DFT results

Hf3Pd2Zn3 in P-62m by r2SCAN → average Bader charge of Hf 1.61 e, average Bader charge of Pd -1.67 e, average Bader charge of Zn -0.50 e
Bi2SnSe4 in Cmcm by HSE06 → calculated direct band gap 1.26 eV, calculated energy gap including spin-orbit interaction 0.30 eV, calculated spin-orbit-corrected direct band-gap energy 0.53 eV
YRu2GeP in I4mm by r2SCAN → mean Y Bader volume 14.9 Å3, mean Ru Bader volume 17.7 Å3, mean Ge Bader volume 16.4 Å3, mean P Bader volume 16.1 Å3
K2NaCdCl5 in Cmc21 by r2SCAN+rVV10 → electron occupation of the 3p subshell per potassium atom 6.0, VBM-referenced center of mass of the occupied K 3p partial DOS -11.08 eV, electron occupation of the 4d subshell per cadmium atom 10, VBM-referenced center of mass of the occupied Cd 4d partial DOS -6.44 eV, electron occupation of the 3p subshell per chlorine atom 5.7, VBM-referenced center of mass of the occupied Cl 3p partial DOS -0.99 eV
K3H2Br in P-3m1 by r2SCAN+rVV10 → principal component of the electric field gradient at the hydrogen site -0.019 ×10²¹ V/m², H-site field-gradient asymmetry parameter 0.00, abs(C_Q) for H 0.0013 MHz, highest nuclear quadrupole resonance frequency of hydrogen 0.001 MHz, principal component of the electric field gradient at the bromine site 5.04 ×10²¹ V/m², Br-site field-gradient asymmetry parameter 0.00
Cs2AgYI6 in Fm-3m by r2SCAN+rVV10 → energy above the hull (EAH) 17 meV per atom, cohesive energy E_c 3.21 eV per atom, mass density 4.75 g cm⁻³, formation energy with SOC -1.419 eV per atom
ScZr5Al2 in Pbam by r2SCAN → interband imaginary permittivity ε″ at 0.5 eV 87, interband imaginary permittivity ε″ at 0.75 eV 70, interband imaginary permittivity ε″ at 1 eV 49, interband imaginary permittivity ε″ at 1.25 eV 38, interband imaginary permittivity ε″ at 1.5 eV 31, interband imaginary permittivity ε″ at 2 eV 23
UPu2S5 in Pnma by HSE06 → calculated energy band gap 1.29 eV
FrUCl6 in R-3m by r2SCAN+U → cell volume per atom 34.8 A^3/atom
RbLiO in Pnma by r2SCAN → B_0 34 GPa
bcc cobalt by r2SCAN → intraband plasma frequency 8.86 eV, rms band velocity at the Fermi level 5.98 ×10⁵ m/s, λ × ρ_0 4.39 ×10⁻¹⁶ Ω m², current spin polarization 25 %; vs measured: Co (P63/mmc): plasma energy 3.97 eV (Drude fit by eye to infrared optical constants), product of resistivity and mean free path 12.2 10⁻¹⁶ Ω m² (film, by Fuchs' model, Fuchs-Sondheimer fit of resistivity against thickness)
La2ScHfAs4 in P2/m by r2SCAN → minimum hafnium–arsenic bond distance d_min 2.76 Å, minimum scandium–arsenic bond distance d_min 2.79 Å, minimum lanthanum–arsenic bond distance d_min 3.02 Å
Cs2Cd2F7 in C2/m by r2SCAN → magnetization 0.053 T, spin polarization ratio at the Fermi level -100 %
Pb2RhF7 in P21/c by r2SCAN → calculated energy band gap 2.29 eV
KMg(NH)(NH2) in Pnma by r2SCAN shifted to the HSE06 gap → refractive index in the long-wavelength limit 1.67, optical dielectric constant 2.80, refractive index n (λ = 589 nm) 1.71, long-wavelength birefringence 0.024, birefringence Δn at 589 nm 0.033, Abbe value 23
Tl2PuBr6 in P-31m by HSE06 → calculated energy band gap 1.36 eV
Zr2IrCu in Fm-3m by r2SCAN → volume-specific absorption cross-section σ_abs/V of a small sphere in H₂O (400–700 nm) 20 μm²/μm³, volume-specific absorption cross-section σ_abs/V of a small sphere in H₂O (700–1350 nm) 5.2 μm²/μm³
Sr2Pt2Zn3 in C2/m by r2SCAN → cell volume per atom 21.7 A^3/atom
TbErW2N6 in C2/c by r2SCAN → electron mass 16° off the [10−1] direction 1.1 m_e, electron effective mass along the b axis 1.4 m_e, electron mass 17° off the [101] direction 3.7 m_e
Pt3In8Ga in Pm-3m by r2SCAN → elastic constant C11 127 GPa, elastic constant C12 69.6 GPa, elastic constant C44 34.1 GPa
Rb2Er2PaTe6 in C2/m by r2SCAN+rVV10 → minimum erbium–tellurium bond distance d_min 3.05 Å, minimum protactinium–tellurium bond distance d_min 3.09 Å, minimum rubidium–tellurium bond distance d_min 3.62 Å
Pb2PoS in R-3m by r2SCAN+rVV10 → energy above the hull (EAH) 39 meV per atom, cohesive energy E_c 3.40 eV per atom, mass density 8.81 g cm⁻³, formation energy with SOC -0.339 eV per atom
YRh5Si2 in Immm by r2SCAN → formation enthalpy -0.83 eV per atom
BaSnF4 in Amm2 by r2SCAN → elastic constant C44 20.7 GPa, elastic constant C55 16.3 GPa, elastic constant C66 16.4 GPa
AgPdSbTe3 in Pnma by r2SCAN+rVV10 → g(E_F) 0.15 per eV per atom
Y3Ga3Ge2 in Cmcm by r2SCAN → mean Y Bader volume 17.1 Å3, mean Ga Bader volume 23.0 Å3, mean Ge Bader volume 25.9 Å3
TlPb2LaS4 in P2/m by r2SCAN+rVV10 → minimum lanthanum–sulfur bond distance d_min 2.88 Å, minimum lead–sulfur bond distance d_min 2.92 Å, minimum thallium–sulfur bond distance d_min 3.05 Å
BaIr2B2 in I4/mmm by r2SCAN → spectral reflectance R(λ) at 450 nm 35 %, spectral reflectance R(λ) at 550 nm 36 %, spectral reflectance R(λ) at 633 nm 33 %, spectral reflectance R(λ) at 650 nm 33 %
NiInHfSe3 in Cmcm by HSE06 → calculated direct band gap 0.89 eV
RuCl2F5 in P-1 by r2SCAN+rVV10 → current spin polarization 94 %
Ba2PdAg in P4/mmm by r2SCAN → 5d-projected local density of states at the Fermi level per eV per barium atom 0.74, 4d-projected local density of states at the Fermi level per eV per palladium atom 0.089, 4d-projected local density of states at the Fermi level per eV per silver atom 0.018
C12H18 in P-1 by r2SCAN+rVV10 → cell volume per atom 7.6 A^3/atom; vs measured: volume 8.03 Å³/atom (129 K, diffraction)